According to DFT-LDA, monoclinic CdLi4N2 (space group C2/m, No. 12) ((0001) in-plane biaxial strain of -2.4%) has a volume of 10.2 Å³/atom.

At the MACE-MPA-0 (machine-learned potential) level, In5GaAl2N2P6 (space group Cm) (-1% uniaxial strain along [001]) shows a volume of 21.4 Å³/atom.

At the DFT-LDA level, monoclinic CrMn5Mo4Ni2 (space group C2/m, No. 12) shows a volume of 11.7 Å³/atom.

According to BEEF-vdW, tetragonal Co2Ga2Ir2RuZn (space group P4mm, No. 99) has a volume of 13.6 Å³/atom.

At the HSE06 hybrid DFT level, tetragonal YNbO4 (space group I41/a) (at 3 GPa) shows a volume of 12.0 Å³/atom. When YNbO4 (C2/c) at ambient pressure is measured, the volume is 12.22 Å³/atom (diffraction).

According to PET-OMat-S (machine-learned potential), rhombohedral Cu4Sn (space group R-3m, No. 166) has a volume of 15.0 Å³/atom.

At the r2SCAN+rVV10 level, rhombohedral Ag2Br6Mo (space group R-3, No. 148) shows a volume of 27.0 Å³/atom.

At the DFT (PBEsol) level, Pb7S6Te (space group R-3m) shows a volume of 26.6 Å³/atom.